Rh2TiGe2 [I4/mmm], +1% isotropic strain within the (001) plane / DFT (r2SCAN) / volume per atom 16.1 Å3/atom
Zr3Zn [Pm-3m] / PET-OMat-S (machine-learned potential) / volume per atom 20.6 Å3/atom
NiAs-type TiAs [P63/mmc], at 4 GPa / DFT-LDA / volume per atom 16.2 Å3/atom
MoTaSe2Te2 [P3m1], -0.8% isotropic strain within the (0001) plane / rVV10 / volume per atom 24.5 Å3/atom
Mg2Hg4Se3S3 [P1] / DFT (r2SCAN) / volume per atom 26.5 Å3/atom
cubic perovskite NbSrO3 / MACE-MPA-0 (machine-learned potential) / volume per atom 13.6 Å3/atom [experiment: NbSrO3 (Pnma): volume = 13.07 Å³/atom (diffraction)]
IrSn2 [I4/mcm] / HSEsol+SOC / volume per atom 19.1 Å3/atom [experiment: IrSn2 (Fm-3m): volume = 21.22 Å³/atom (diffraction)]
SnBaAs [P2_1/m] / HISS / volume per atom 32.5 Å3/atom